MACE-MPA-0+D3(BJ) (machine-learned potential) gives thortveitite (Sc2Si2O7) [C2/m] (at 10 GPa) a volume of 11.0 Å³/atom. In the lab, Sc2Si2O7 (C2/m) at ambient pressure shows a volume of 11.47 Å³/atom (diffraction).
LDA gives Nb₃CrAl₂B₂ [No. 156] a volume of 13.8 Å³/atom.
PET-OMAD-S (machine-learned potential) gives ordered Cd₀.₆Mg₀.₄S₀.₂Te₀.₈ [No. 8] a volume of 31.6 Å³/atom.
PET-OMAD-S (machine-learned potential) predicts that In₅Te₆ [No. 12] (-4.5% biaxial strain in the (010) plane) has a volume of 28.4 Å³/atom.
PET-MAD-S 1.6 (machine-learned potential) gives V6Ga2C [I4/mmm] a volume of 12.8 Å³/atom.
PBEsol gives CuGaSnSe4 [Imma] a volume of 22.3 Å³/atom.
HSE06 gives HgAt [Fm-3m] a volume of 36.1 Å³/atom.
SCAN+rVV10 gives LaAlSe₂ [No. 8] (at 1.5 GPa) a volume of 24.2 Å³/atom.
r²SCAN predicts that Ni₃Bi [No. 139] has a volume of 13.5 Å³/atom.
r²SCAN predicts that GaAl₂PAs₂ [No. 44] (-2% biaxial strain in the (100) plane) has a volume of 21.4 Å³/atom.
HSE06 predicts that Ga₄B₃As₇ [No. 160] (-1% biaxial strain in the (0001) plane) has a volume of 18.4 Å³/atom.
PET-OMat-S (machine-learned potential) gives Fe₃Rh₅ [No. 123] a volume of 12.8 Å³/atom.
rSCAN predicts that iron trihydride [No. 221] has a volume of 4.4 Å³/atom.
PBEsol gives Cs₂KWBrCl₅ [No. 107] a volume of 30.8 Å³/atom.
PET-MAD-S 1.6 (machine-learned potential) gives ordered Ba₀.₅Ca₀.₅ZnSn [No. 44] a volume of 28.7 Å³/atom.
r2SCAN-L predicts that Sc₂Rh₆B [No. 225] has a volume of 14.3 Å³/atom.
r²SCAN predicts that AuSbO2 [R-3m] has a volume of 17.2 Å³/atom.
SevenNet-l3i5 (machine-learned potential) predicts that Mn3Ga4 [Immm] has a volume of 14.6 Å³/atom.
PBEsol gives ordered La₃In₀.₅Ga₀.₅ [No. 187] (at 3 GPa) a volume of 27.8 Å³/atom.
r²SCAN gives Sn₃Ge₂Si₇ [No. 156] (-2% biaxial strain in the (11-20) plane) a volume of 23.3 Å³/atom.
PBEsol predicts that FeCo₂Ni₉ [No. 123] (at 4 GPa) has a volume of 10.3 Å³/atom.
MACE-MPA-0 (machine-learned potential) gives La₂Ni₄GaSi₃ [No. 115] a volume of 16.6 Å³/atom.
r2SCAN+D3(BJ) gives 1T-tantalum disulfide (-1.5% uniaxial strain along [11-20]) a volume of 19.2 Å³/atom. In experiments on unstrained TaS2 (Fmm2), the volume is 35.06 Å³/atom (diffraction).
r2SCAN-L predicts that CaMg5Se6 [C2/m] has a volume of 21.2 Å³/atom.
PBEsol gives HfInTe₂ [No. 166] a volume of 31.1 Å³/atom.
r²SCAN gives TiSiGe [No. 38] (+1.5% biaxial strain in the (010) plane) a volume of 15.4 Å³/atom.
MACE-MPA-0 (machine-learned potential) gives ordered Ta₀.₅Nb₀.₅Mo [No. 47] a volume of 16.8 Å³/atom.
r²SCAN predicts that Ge₂Si [No. 139] (started as MoSi2 type) has a volume of 18.9 Å³/atom.
PBEsol gives NaCu3Se2 [R-3m] a volume of 17.6 Å³/atom.
Buckingham (force field) gives brookite titanium dioxide (+0.75% biaxial strain in the (001) plane) a volume of 10.7 Å³/atom. In experiments on unstrained TiO2 (Pbca), the volume is 10.72 Å³/atom (diffraction).
MEAM (force field) predicts that Cr2Co3 [I4/mmm] (at 5 GPa) has a volume of 11.0 Å³/atom.
HSE06 predicts that Al₃B₃N₃SbP₂ [No. 157] (+1.5% biaxial strain in the (0001) plane) has a volume of 12.6 Å³/atom.